First-principles data

Pb$_2$SF$_2$ in I4/mmm; r2SCAN+rVV10; mean atomic volume: 19.3 Å³/atom
Al$_7$Fe$_9$Nb$_8$ in R$\bar{3}$m; r²SCAN; mean atomic volume: 14.5 Å³/atom
B$_2$S$_3$ (boron sulfide) in Cm; vdW-DF3-opt2; mean atomic volume: 23.4 Å³/atom [experiment: B2S3 (P21/c): volume = 20.04 Å³/atom (diffraction)]
Ti$_6$BN$_3$ in P2$_1$/m; r²SCAN; mean atomic volume: 11.4 Å³/atom
OsSeS in P213; r2SCAN+rVV10; mean atomic volume: 16.2 Å³/atom
InZr$_5$Hf$_2$C$_6$Sb in P3m1; r²SCAN; mean atomic volume: 15.1 Å³/atom
NbZr$_2$Ge$_2$ in Immm; r²SCAN; mean atomic volume: 18.8 Å³/atom
GdAg$_{15}$Al$_7$B$_8$O$_{32}$H in P1; r²SCAN; mean atomic volume: 10.9 Å³/atom
W$_4$N$_{71}$H in P1; HSE06+D3; mean atomic volume: 15.3 Å³/atom
CuYBaTe$_3$ in Cmcm; r2SCAN+rVV10; mean atomic volume: 30.9 Å³/atom [experiment: volume = 30.44 Å³/atom (diffraction)]
PoTe$_{15}$O$_{48}$ in R$\bar{3}$; r2SCANh; mean atomic volume: 11.5 Å³/atom
HoTe$_3$ (holmium tritelluride) in P$\bar{3}$m1; r2SCAN+D4; mean atomic volume: 33.9 Å³/atom [experiment: HoTe3 (Cmcm): volume = 29.07 Å³/atom (300 K, diffraction)]
Hg$_3$TeS$_2$ in Cc; HSEsol; mean atomic volume: 27.7 Å³/atom
W$_2$RbO$_6$ in Cmmm; r²SCAN; mean atomic volume: 14.7 Å³/atom
ZrBr$_3$ (zirconium tribromide) in P6$_3$/mcm; r2SCAN+rVV10; mean atomic volume: 30.6 Å³/atom
SnBe$_2$GeP$_4$ in P222$_1$; r2SCAN+rVV10; mean atomic volume: 18.5 Å³/atom
AlPd$_5$Te in P4/mmm; r²SCAN; mean atomic volume: 16.7 Å³/atom
PtIrKGeAs in Imm2; r²SCAN; mean atomic volume: 22.0 Å³/atom
Sc$_7$GeS$_5$ in Cmcm; r2SCAN+rVV10; mean atomic volume: 18.4 Å³/atom
Sc$_{21}$KB$_{24}$Sb$_6$O$_2$N$_4$ in P$\bar{6}$2m; GGA-PBEsol; mean atomic volume: 13.3 Å³/atom
InKH$_4$ in Pnma; r²SCAN; mean atomic volume: 16.9 Å³/atom
Mo$_3$InS$_3$ in P6$_3$/m; r2SCAN+rVV10; mean atomic volume: 19.9 Å³/atom
MoB$_4$ (molybdenum tetraboride) in R$\bar{3}$m; DFT-LDA; mean atomic volume: 8.0 Å³/atom
tetragonal barium cyanamide; r2SCAN+rVV10; mean atomic volume: 16.1 Å³/atom